First-principles data

Crystal	Space group	Case	Method	Remark	Conduction band minimum below the vacuum level [eV]	lab value
orthorhombic ordered Mg0.6Cd0.4O (010) surface	Immm, orthorhombic	8.9 Å thin film	HSE06@PBE	-	3.14	-
C	R-3m	sheet, 5 layers	rev-vdW-DF2	-	4.46	C (graphene, P6/mmm): electron affinity 4.6 eV (monolayer)
ZrO2	P42/nmc	(100) surface, 9.0 Å film	GGA-PBE	-	1.99	ZrO2 (phase not stated): electron affinity 2.4 eV
monoclinic ordered Ge0.4Si0.6 (001) surface	C2/m, monoclinic	d_slab = 10.6 Å, hydrogen termination	PBE0@PBE	-	3.03	-
tetragonal AgO4I (110) surface	I-42m, tetragonal	3.7 Å thin film	HSE06@PBE	-	5.48	-
zinc-blende cadmium sulfide (110) surface	-	16.7 Å thin film	GGA-PBE	-	4.62	CdS (P63mc): electron affinity 4.5 eV (approximate value)
2H-zinc sulfide (10-10) surface	-	16.7 Å thin film	PBE0@PBE	-	3.20	ZnS (phase not stated): electron affinity 3.9 eV (300 K)
rhombohedral ordered KCl0.5I0.5 (11-20) surface	R-3m, rhombohedral	9.1 Å thin film	WC	-	1.03	-
monoclinic aluminum niobate (100) surface	C2/m, monoclinic	17.4 Å thin film	GGA-PBEsol	-	4.48	-
Sb4SeTe5	C2/m	(010) surface, 8.5 Å film	r²SCAN	-	4.08	-
wurtzite gallium nitride (10-10) surface	-	5.6 Å thin film	PBE0@PBE	-	3.30	electron affinity 4.06 eV ((10-10) face, scanning tunnelling spectroscopy in vacuum)
Ba3GaN3	-	(0001)-oriented slab, thickness: approx. 8 Å, indexing: ordered cell, substitution: Al for outermost Ga	HSE06	-	1.94	-
InAs (indium arsenide)	-	(110)-oriented slab, t ≈ 9 Å, outermost As atoms replaced with Sb	RPBE+D3(BJ)	-	3.66	-
ThOS	P4/nmm	(100) surface, 7.9 Å film	GGA-PBEsol	-	2.86	-
rutile SnO2	P42/mnm	(100) surface, 9.7 Å film	GGA-PBE	-	6.55	SnO2 (P42/mnm): electron affinity 4.5 eV
antifluorite Mg2Ge	Fm-3m	(111) surface, 14.7 Å film	HSE06@PBE	-	2.62	-
wurtzite cadmium oxide (10-10) surface	-	9.4 Å thin film	r²SCAN	-	5.07	-
α-molybdenum trioxide	Pnma, orthorhombic	two-dimensional (2D) nanosheet, 1L nanosheet	GGA-PBE	-	6.82	MoO3 (Pnma): electron affinity 6.4 eV
MgZnCl4	-	sheet	r2SCAN+D3(BJ)	-	3.15	-
BiSbSeTe2	-	two-dimensional (2D) nanosheet	r²SCAN	-	4.43	-
W2Se3S	Cm	sheet, 2 layers	r2SCAN+D3(BJ)	doubtful	3.76	-
orthorhombic Hg2ZnTe3 (010) surface	Imm2, orthorhombic	13.8 Å thin film	GGA-PBEsol	-	4.38	-
rock-salt strontium sulfide (110) surface	Fm-3m, cubic	12.7 Å thin film	r²SCAN	-	1.72	-
O1-nickel dioxide	-	two-dimensional (2D) nanosheet, 2 ML	HSE06	-	6.94	-
AlPS4	I-4	(100) surface, 8.3 Å film	r²SCAN	-	4.39	-
monoclinic ordered AlP0.5As0.5 (010) surface	Cm, monoclinic	4.0 Å thin film	r²SCAN	-	3.66	-
rhombohedral Al5PAs3Sb (11-20) surface	R3m, rhombohedral	8.1 Å thin film	r²SCAN	-	4.15	-
AlBN2	P3m1	(11-20) surface, 10.0 Å film	r²SCAN	-	2.12	-
rhombohedral GeBiSbSe4	R3m, rhombohedral	two-dimensional (2D) nanosheet, 1L nanosheet	LDA	doubtful	5.62	-
Sn2MgCdO4	-	sheet	WC	doubtful	2.94	-
Hf2ZrSe6	C2/m	sheet, 2 layers	PBE+D3(BJ)	-	5.11	-
trigonal Ga3Al3As2PSb3 (10-10) surface	P31m, trigonal	18.8 Å thin film	PBE+D3	-	3.94	-